Calculated properties

LiAuI4 (space group P21/c), (001) plane strained biaxially by +1.5% by PBE+D3(BJ) -> volume per atom 32.4 Å³/atom; vs experimental value: unstrained LiAuI4 (P21/c): volume 33.09 Å³/atom (diffraction)
HfCr3N4 (space group Pm-3m) by DFT (PBE) (remark: not the ground state) -> volume per atom 9.9 Å³/atom
In4Te2SeS (space group Pm) by PBE+D3(BJ) -> volume per atom 31.6 Å³/atom
C40 VGe2 (space group P6422) by MACE-MPA-0 (machine-learned potential) -> volume per atom 14.6 Å³/atom
Ge2Si (space group C2/m) by Tersoff (force field) -> volume per atom 21.7 Å³/atom
CsKBrI (space group P4mm), (100) plane strained biaxially by +1% by PET-OMAD-S (machine-learned potential) -> volume per atom 46.7 Å³/atom
SnSi4Ge5 (space group I-4m2), uniaxially strained by -1% along [001] by GFN1-xTB (tight binding) -> volume per atom 23.9 Å³/atom
zinc-blende GaP (space group F-43m) by PW91 -> volume per atom 20.8 Å³/atom; vs experimental value: volume 20.24 Å³/atom (diffraction)
Si2GeSn (space group Pmm2) by r2SCAN meta-GGA -> volume per atom 24.1 Å³/atom
FeCo4 (space group C2/m), uniaxially strained by +1% along [100] by MEAM (force field) -> volume per atom 11.3 Å³/atom
NbWCr2N2 (space group P4/nmm), P4/nmm chemical order, 0% hetero-pairs by DFT (PBE) -> volume per atom 11.0 Å³/atom
Ge4S7Se (space group P3m1), (0001) plane strained biaxially by +1% by MACE-MPA-0+D3(BJ) (machine-learned potential) -> volume per atom 20.5 Å³/atom
Ta2VNb3C6 (space group C2/m), +0.75% biaxial strain in the (100) plane by DFT (PBEsol) -> volume per atom 10.8 Å³/atom
Mn2CrFe3O8 (space group R-3m) by PBE+U -> volume per atom 11.4 Å³/atom
AlTaO4 (space group C2/m), uniaxially strained by +3% along [010] by PET-MAD-S 1.6 (machine-learned potential) -> volume per atom 11.9 Å³/atom; vs experimental value: unstrained AlTaO4 (C2/m): volume 11.73 Å³/atom (diffraction)
cubic ReO3, initial symmetry R-3c by MACE-MPA-0 (machine-learned potential) -> volume per atom 13.6 Å³/atom; vs experimental value: volume 13.02 Å³/atom (diffraction)